With r2SCAN, we obtain for KYS2 in R-3m (+1% uniaxial strain along [11-20]) a volume of 26.0 Å³ per atom. Measurements on unstrained KYS2 (R-3m) find a volume of 25.54 Å³/atom (293 K, diffraction).
Calculations on CdPbTe₂ in #160 with PW91 (remark: without LO-TO splitting) yield a highest zone-center phonon frequency of 142 cm⁻¹.
Calculations on La4MnFe3Si4 in P-4m2 (+4.5% biaxial strain in the (110) plane, other dimensions held) with PBEsol yield a mean distance to the nearest neighbour of 2.570 Å, a shortest distance from Fe to its first shell of neighbours of 2.344 Å and a longest distance from Fe to its first shell of neighbours of 2.352 Å.
Calculations on Mg3Zn4O7 in R3m (-1% biaxial strain in the (11-20) plane) with SevenNet-l3i5 (machine-learned potential) yield a volume of 12.2 Å³ per atom.
With PBEsol, we obtain for As₃Cd₂I in #15 (+3% isotropic strain within the (001) plane) a longest distance from As to its first shell of neighbours of 2.711 Å and a strain normal to the (001) plane of -2.072 %.
With LDA, we obtain for PbSe₂Ta in #187 (uniaxial strain ε = -3% along [112̄0]) a volume of 22.8 Å³ per atom. In experiments on unstrained PbSe2Ta (P-6m2), the volume is 23.96 Å³/atom (diffraction).
Calculations on Co2Cr3MnO8 in R-3m with PBE+U yield a volume of 10.9 Å³ per atom.
With PET-MAD-S 1.6 (machine-learned potential), we obtain for CRuW in #160 (remark: without LO-TO splitting) a highest zone-center phonon frequency of 560 cm⁻¹.
Calculations on BGaN₄Sc₂ in #6 with PET-MAD-S 1.6 (machine-learned potential) yield a volume of 11.6 Å³ per atom.
Calculations on TiMo2C3 in P-6m2 (+4.5% biaxial strain in the (0001) plane, other dimensions held) with PBE yield a density of states within about 0.4 eV of the Fermi level of 0.489 states/eV per atom, an energy relative to the unstrained cell of 79.92 meV/atom and a mean in-plane stress, positive in tension of 25.19 GPa.
Calculations on CdPbS₂ in #156 (at 3 gigapascals) with PBEsol (remark: doubtful) yield a hole mass (harmonic mean over directions) of 0.600 m_e.
With PBE, we obtain for Al₂PSb in #160 (shear strain of +2.4% between the [11̄00] and [112̄0] directions) (remark: doubtful: the gap is so narrow that the bands may be inverted) a hole mass (harmonic mean over directions) of 0.220 m_e.
With rev-vdW-DF2, we obtain for BN in #42 (uniaxial strain ε = -3% along [001]) a volume of 8.7 Å³ per atom. Measurements on unstrained BN (F-43m) find a volume of 5.91 Å³/atom (diffraction).
With AM05, we obtain for a sheet of C (+1.6% biaxial strain in its plane) a calculated band gap of 0.00 eV.
With PBEsol, we obtain for Ge₃Si₂Sn in #156 (+0.5% isotropic strain within the (0001) plane) a density of states within about 0.2 eV of the Fermi level of 0.049 states/eV per atom, an energy relative to the unstrained cell of 0.487 meV/atom and a mean in-plane stress, positive in tension of 0.760 GPa.
Calculations on B2 CoTi in #221 with TPSS yield a density of states within about 0.2 eV of the Fermi level of 0.731 states/eV per atom, a mean Fermi velocity of 3.913 10⁵ m/s and a largest spin moment on one atom of 1.119 μB.
With PBEsol, we obtain for Pb2CoZnS4 in P4/mmm (remark: doubtful) a net magnetic moment of 0.20 μB per atom.
With PBEsol, we obtain for BC₂N in #17 a volume of 5.8 Å³ per atom.
Calculations on L21 AlFe₂V with PBEsol yield a formation energy of -0.48 eV per atom.
Calculations on MgO₂Sn in #99 (at 2 gigapascals) with HSE06 yield a calculated band gap of 1.92 eV.
With PET-OMat-S (machine-learned potential), we obtain for BiNaS₂ in #166 (remark: without LO-TO splitting) a highest zone-center phonon frequency of 252 cm⁻¹.
With WC, we obtain for GdNi₂ in #227 a density of states within about 0.2 eV of the Fermi level of 0.487 states/eV per atom and a largest spin moment on one atom of 6.958 μB.
With HSE06@PBE, we obtain for Ge₃O₈Sn₅ in #44 (+2.25% isotropic strain within the (001) plane) a calculated band gap of 1.17 eV.
With rSCAN, we obtain for Ge₂Pd₂Sr in #139 (remark: doubtful: it includes the strain energy of another functional's geometry) a formation energy of -0.72 eV per atom.